Compound; Symmetry; Case; Theory; Remark; Result; expt.
Cr2WMoN4; P3m1; +0.8% biaxial strain in the (0001) plane; DFT-LDA; -; volume 8.9 A^3/atom; -
K2AgAlCl6; Fm-3m; +1.6% biaxial strain in the (001) plane; GLLB-SC; -; harmonic mean of the directional hole effective masses 1.080 m_0; -
cubic Laves phase CaPd2; -; -; SevenNet-l3i5 (machine-learned potential); -; lowest zone-center optical phonon frequency (negative if imaginary) 60.35 1/cm; -
Cu6STeCl2; C2, No. 5; -; GGA-PBE; -; electron band mass 0.20 m_0; -
SnGe4STe4; R3m; +0.75% biaxial strain in the (11-20) plane; GGA-PBE; doubtful; harmonic mean of the directional hole effective masses 0.199 m_0; -
La2TeI2; -; 2D slab; HSE06 hybrid DFT; -; calculated band gap 0.00 eV; -
TaVCSi; R3m; at 15 GPa; SCAN; -; "mean density of states in a window of roughly ±0.2 eV centred on EF 0.866 states/eV per atom; average band velocity magnitude at EF 3.517 10⁵ m/s"; -
CdSnGe2O7; C2, No. 5; biaxial ε∥ = -2.4%, (001) plane; r2SCAN+rVV10; -; volume 12.5 A^3/atom; -
ordered Hf0.5Zr0.5O2; Cmmm, No. 65; -; SevenNet-0 (machine-learned potential); -; volume 13.0 A^3/atom; -
CdHgZnS3; Imm2, No. 44; [001], [100] shear strain component = +4.5%; GGA-PBE; -; "harmonic mean of the directional hole effective masses 0.212 m_0; total energy per atom referenced to zero strain 4.291 meV per atom; shear stress component 1.268 GPa"; -
Ti2SiGeN4O2; P1, No. 1; biaxial ε∥ = -0.5%, (001) plane; GGA-PBEsol; -; volume 14.7 A^3/atom; -
GaInBAs3; P63mc, No. 186; -; DFT-LDA; -; mean density of states in a window of roughly ±0.4 eV centred on EF 0.405 states/eV per atom; -
K5Co2FeO6; I-42d; -; r2SCAN meta-GGA; -; maximum site-projected spin moment 3.830 μ_B; -
rock-salt aluminum nitride; -; -; HSEsol; -; calculated band gap 6.04 eV; AlN (P63mc): band gap 5.9 eV
TiBiLa2O6; R3; -; GGA-PBE; -; net magnetic moment μ 0.10 μ_B/atom; -
ordered Mg0.75Zn0.25S; Pm-3m, No. 221; -; GW (G0W0@PBE); doubtful: the step to a band edge, which was taken from another method's bands, may not hold here; calculated smallest direct gap 1.367 eV; -
WVS2Te2; P3m1, No. 156; -; DFT-LDA; doubtful: it includes the strain energy of another functional's geometry; ΔEf -0.59 eV per atom; -
HfO2 (hafnium oxide); -; 2D slab, under an in-plane biaxial strain of -1.2%; PET-MAD-S 1.6 (machine-learned potential); without LO-TO splitting; highest phonon wavenumber at q = 0 (without LO–TO splitting) 573 1/cm; -
Zr3Al3C5; P63/mmc, No. 194; -; r2SCAN meta-GGA; -; volume 12.2 A^3/atom; -
TiGe2 (titanium digermanide); I4/mmm, No. 139; -; r2SCAN+rVV10; -; "mean density of states in a window of roughly ±0.2 eV centred on EF 0.851 states/eV per atom; average band velocity magnitude at EF 4.627 10⁵ m/s"; -
In2AsP; P-4m2; -; revPBE; -; volume 28.6 A^3/atom; -
face-centered cubic platinum; -; -; r2SCAN+rVV10; -; "mean density of states in a window of roughly ±0.2 eV centred on EF 1.750 states/eV per atom; average band velocity magnitude at EF 4.425 10⁵ m/s; directionally averaged bare plasma frequency 8.896 eV; direction-averaged ρλ 3.566 10⁻¹⁶ Ω m²"; plasma energy 5.15 eV (Drude fit by eye to infrared optical constants)
RuPt; P-6m2, No. 187; biaxial ε∥ = -3%, (11-20) plane; r2SCAN meta-GGA; -; lattice strain Δd/d0 of the (11-20) planes 4.284 %; -
Li2SrNb2O7; Cmcm, No. 63; biaxial ε∥ = -0.75%, (001) plane; GGA-PBE; -; "distance from O to its farthest first-shell neighbor 2.177 angstrom; lattice strain Δd/d0 of the (001) planes 0.498 %"; -